Task: estimate the HSE06 result for orthorhombic CaGa2O4 [Cmcm].
Answer: calculated smallest direct gap 4.36 eV

Q: What does r²SCAN+D4 give for tetragonal LaBi2O4Cl [P4/mmm]?
A: The calculated smallest direct gap is 2.06 eV.
Measurements on LaBi2O4Cl (P21/c) find a band gap of 2.79 eV (powder, optical absorption edge).

Task: estimate the r²SCAN+rVV10 result for orthorhombic LuAlO3 [Pnma].
Answer: calculated smallest direct gap 6.81 eV

Q: What does HSE06 give for α-ZrNCl [Pmmn]?
A: The calculated smallest direct gap is 2.91 eV.
Experimentally, ZrNCl (R-3m) has a smallest direct gap of 3.4 eV (at an unstated temperature, by optical absorption).

Q: What does HSE06 give for tetragonal NaLi4H5 [I4/m]?
A: The calculated smallest direct gap is 4.41 eV.

Task: estimate the HSE06 result for triclinic RuB4S4 [P1].
Answer: calculated smallest direct gap 3.18 eV

Task: estimate the HSE06+D3 result for ThZnAsN [P63mc].
Answer: calculated smallest direct gap 1.58 eV, theoretical density 8.73 g/cm3 and decomposition energy (negative if stable) 71 meV atom⁻¹

Q: What does HSE06 give for rhombohedral CsI3 [R-3m]?
A: The calculated smallest direct gap is 2.71 eV.
In the lab, CsI3 (Pnma) shows a band gap of 1.79 eV (single crystal).

Q: What does PBEsol give for KNaMoO4 [Fdd2]?
A: The calculated smallest direct gap is 4.32 eV.

Q: What does HSE06 give for ilmenite NaBiO3 [R-3]?
A: The calculated smallest direct gap is 2.73 eV.

Q: What does HSE06 give for LaTiSbO6 [P312]?
A: The calculated smallest direct gap is 4.83 eV.

Task: estimate the HSE06 result for rhombohedral PbMg(BO3)2 [R-3].
Answer: calculated smallest direct gap 3.92 eV

Q: What does HSE06 give for trigonal Pb(IO3)2 [P-3]?
A: The calculated smallest direct gap is 4.65 eV.

Q: What does HSE06 give for tetragonal NaAlSe2 [I4/mcm]?
A: The calculated smallest direct gap is 3.51 eV.

Task: estimate the HSE06 result for TlInCl6 [C2/m].
Answer: calculated smallest direct gap 3.06 eV

Task: estimate the HSE06 result for β-CuI [P63mc].
Answer: calculated smallest direct gap 2.76 eV
Measurements on CuI (γ, F-43m) find a band gap of 3.1 eV (direct).

Q: What does HSE06 give for orthorhombic LuNbO4 [Cmm2]?
A: The calculated smallest direct gap is 4.76 eV.

Task: estimate the r2SCAN result for monoclinic RhIrO3 [P21/c].
Answer: calculated smallest direct gap 0.98 eV

Q: What does HSE06 give for rhombohedral SrPb(BO3)2 [R-3]?
A: The calculated smallest direct gap is 4.36 eV.

Task: estimate the HSE06 result for tetragonal ZrNF [P4/nmm].
Answer: calculated smallest direct gap 3.46 eV

Task: estimate the HSE06 result for monoclinic TlLaI4 [C2/m].
Answer: calculated smallest direct gap 2.89 eV

Task: estimate the HSE06+D3 result for trigonal ZnScON [P3m1].
Answer: calculated smallest direct gap 4.00 eV and theoretical density 5.19 g/cm3

Q: What does HSE06 give for NaCuO2 [Cmcm]?
A: The calculated smallest direct gap is 2.86 eV.

Task: estimate the HSE06 result for tetragonal Mg2GeSe4 [I-4].
Answer: calculated smallest direct gap 2.61 eV
In the lab, Mg2GeSe4 (orthorhombic, Pnma) shows a band gap of 2.02 eV (single crystal).